DFT (r2SCAN) predicts that CaLaZn3In (space group P3m1, #156) (on the lattice of BaLaZn3In) has a mean density of states in a window of roughly ±0.2 eV centred on E_F of 0.694 states/eV per atom.

r2SCANh predicts that ordered NaAl0.5Ga0.5Se2 (space group I-42m, #121) has a theoretical energy band gap of 3.29 eV.

HSE06+D3 gives GeCl3 (space group R-3) a cell volume per atom of 32.9 A^3/atom.

MS-B86bl gives Zn2Ge (space group Fm-3m) (on the lattice of Zn2Si) a theoretical energy band gap of 0.00 eV.

DFT (PBEsol) gives TaNiSi (space group C2/m, #12) a formation energy per atom of -0.67 eV/atom.

DFT (PBEsol) predicts that Rh2CuAl (space group P4/mmm, #123) (on the lattice of Ni2CuAl) has an in-plane ρλ product of 5.602 10⁻¹⁶ Ω m² and a c-axis resistivity scaling figure of merit (ρ_0λ) of 6.312 10⁻¹⁶ Ω m².

HSE03+SOC predicts that WNi2Al3 (space group P4/mmm, #123) has a mean density of states in a window of roughly ±0.2 eV centred on E_F of 0.269 states/eV per atom.

DFT (r2SCAN) predicts that ordered Hf3Mo0.5W0.5Co2 (space group I4/mmm, #139) (on the lattice of Al6MoWCo4) has a nearest-neighbor distance averaged over all atoms of 2.524 Å and a mean first-shell distance ⟨R⟩ for the Hf site of 2.502 Å.

DFT (LDA) gives HfPd6In (space group P4/mmm) a mean density of states in a window of roughly ±0.2 eV centred on E_F of 0.366 states/eV per atom.

PET-OMat-S (machine-learned potential) predicts that PdIn2 (space group I4/mcm, #140) (remark: without LO-TO splitting) has a maximum zone-center phonon frequency (no LO-TO splitting) of 175 cm-1.

DFT (r2SCAN) predicts that CaFe2Si2 (space group I4/mmm, #139) (-1% uniaxial strain along [100]) has a mean density of states in a window of roughly ±0.2 eV centred on E_F of 0.427 states/eV per atom, a DOS spin polarization near E_F of 44.60 %, a largest atomic spin magnetic moment of 2.257 μ_B, a strain energy E_s of 0.294 meV/atom and an applied uniaxial stress (σ > 0 for tension) of -0.745 GPa.

DFT (r2SCAN) gives Mg3HgS4 (space group Cmmm) an electron band mass of 0.25 m₀.

HSE03 predicts that MgRh5 (space group P-62m, #189) (+2% biaxial strain in the (0001) plane) has a mean density of states in a window of roughly ±0.2 eV centred on E_F of 0.776 states/eV per atom, a strain energy E_s of 13.71 meV/atom and an average in-plane stress (tensile positive) of 7.588 GPa.

hybrid DFT (HSE06) gives Na2S (space group P42/mnm, #136) a theoretical energy band gap of 2.82 eV.

DFT (PBEsol) gives Ca2P2O7 (space group C2/m) a hole eff. mass (directional harmonic avg.) of 2.479 m₀, a Hill shear modulus of 45.09 GPa, an aggregate Young's modulus Y (VRH) of 117.0 GPa, a ν_H of 0.297 and a v_L (polycrystal) of 7.268 km/s.

r2SCAN+D3(BJ) predicts that wurtzite BP (space group P63mc, #186) has a cell volume per atom of 11.5 A^3/atom. Experiment gives BP (F-43m) a volume of 11.68 Å³/atom (diffraction).